{"compound": "SrCa", "space_group": "Pm-3m", "method": "GGA-PBEsol", "cell parameter a [Å]": 4.495, "crystal density [g/cc]": 2.334, "mean nearest-neighbour (NN) spacing [Å]": 3.893, "mean separation ⟨d⟩ between strontium and its 8 closest neighbors [Å]": 3.893}
{"compound": "Ti4C3N", "space_group": "R-3m", "method": "GGA-PBEsol", "cell parameter a [Å]": 3.022, "lattice parameter c [Å]": 29.57}
{"compound": "tetragonal nickel cobalt sulfide NiCo2S4", "space_group": "I41/amd, tetragonal", "system": "Ni-site Cu, substitution level 1/4", "method": "GGA-PBEsol", "cell parameter a [Å]": 6.521, "lattice parameter c [Å]": 9.236, "mean dopant-site bond length (CN = 4) [Å]": 2.205, "per-atom volume change ΔV/V0 [%]": 1.067}
{"compound": "CaF2-type CoSi2", "system": "Co-site Au, substitution level 1/8", "method": "GGA-PBEsol", "cell parameter a [Å]": 5.377, "mean dopant-site bond length (CN = 8) [Å]": 2.501, "per-atom volume change ΔV/V0 [%]": 4.079}
{"compound": "orthorhombic BN", "space_group": "Fmm2, orthorhombic", "method": "rev-vdW-DF2", "cell parameter a [Å]": 2.514, "lattice parameter b [Å]": 6.598, "lattice parameter c [Å]": 4.348, "crystal density [g/cc]": 2.286, "mean nearest-neighbour (NN) spacing [Å]": 1.450, "average spacing between adjacent layers [Å]": 3.299, "experiment": "BN (cubic, zincblende, F-43m): density 3.48 g/cm³ (theoretical density)"}
{"compound": "hexagonal Li-Mg compound LiMg7", "space_group": "P-6m2, hexagonal", "system": "Li-site Zr, dopant: Zr, 11.1%", "method": "r²SCAN", "cell parameter a [Å]": 6.343, "lattice parameter c [Å]": 5.100, "mean dopant-site bond length (CN = 12) [Å]": 3.155, "per-atom volume change ΔV/V0 [%]": 0.356}
{"compound": "marcasite-type RuTe2", "space_group": "Pnnm, orthorhombic", "method": "GGA-PBE", "cell parameter a [Å]": 5.346, "lattice parameter b [Å]": 6.463, "lattice parameter c [Å]": 4.064, "experiment": "a = 5.292, b = 6.404, c = 4.012 Å (on the paper's own axes)"}
{"compound": "In2GaSbAs2", "space_group": "P3m1", "method": "r²SCAN", "cell parameter a [Å]": 4.327, "lattice parameter c [Å]": 21.25}
{"compound": "orthorhombic tantalum molybdenum tungsten selenide Ta2MoWSe8", "space_group": "Imm2, orthorhombic", "system": "Se-site Sb (site 2 of 4), dopant: Sb, 6.25%", "method": "PBE+D3(BJ)", "cell parameter a [Å]": 3.317, "lattice parameter b [Å]": 25.97, "lattice parameter c [Å]": 5.744, "mean dopant-site bond length (CN = 3) [Å]": 2.909, "per-atom volume change ΔV/V0 [%]": 0.172}
{"compound": "cubic ZnTe", "method": "GGA-PBE", "cell parameter a [Å]": 6.179, "crystal density [g/cc]": 5.433, "mean nearest-neighbour (NN) spacing [Å]": 2.676, "minimum atomic pair distance r_min [Å]": 2.676, "experiment": "a = 6.09 Å (zincblende, 300 K), density 5.636 g/cm³ (cubic, single crystal, 298 K)"}
{"compound": "GeSb2Te4", "system": "sheet", "method": "r²SCAN", "cell parameter a [Å]": 4.243, "vertical height h between the lowest and highest atoms [Å]": 11.13}
{"compound": "Ni2SiO4 spinel", "method": "GGA-PBE", "cell parameter a [Å]": 8.123, "experiment": "a = 8.02 Å (spinel, high-pressure form)"}
{"compound": "Ba", "space_group": "Im-3m", "method": "GGA-PBEsol", "remark": "doubtful", "cell parameter a [Å]": 4.881, "mean nearest-neighbour (NN) spacing [Å]": 4.227, "experiment": "a = 5.02 Å (bcc)"}
{"compound": "orthorhombic titanium molybdenum silicide TiMoSi", "space_group": "Ima2, orthorhombic", "method": "r²SCAN", "cell parameter a [Å]": 4.950, "lattice parameter b [Å]": 6.018, "lattice parameter c [Å]": 5.956}
{"compound": "orthorhombic nickel silicide NiSi", "space_group": "Pmmn, orthorhombic", "system": "Si-site Al, dopant: Al, 6.25%", "method": "GGA-PBEsol", "cell parameter a [Å]": 2.950, "lattice parameter b [Å]": 3.278, "lattice parameter c [Å]": 4.696, "mean dopant-site bond length (CN = 6) [Å]": 2.415, "per-atom volume change ΔV/V0 [%]": 0.452}
{"compound": "monoclinic zirconium bromide ZrBr4", "space_group": "P2/c, monoclinic", "method": "r2SCAN+D3(BJ)", "cell parameter a [Å]": 6.702, "lattice parameter b [Å]": 7.803, "lattice parameter c [Å]": 6.565, "crystal density [g/cc]": 4.198, "mean nearest-neighbour (NN) spacing [Å]": 2.550, "angle between the a and c axes of the conventional cell [degrees]": 108.8, "experiment": "ZrBr4 (phase not stated): density 3.98 g/cm³ (cubic)"}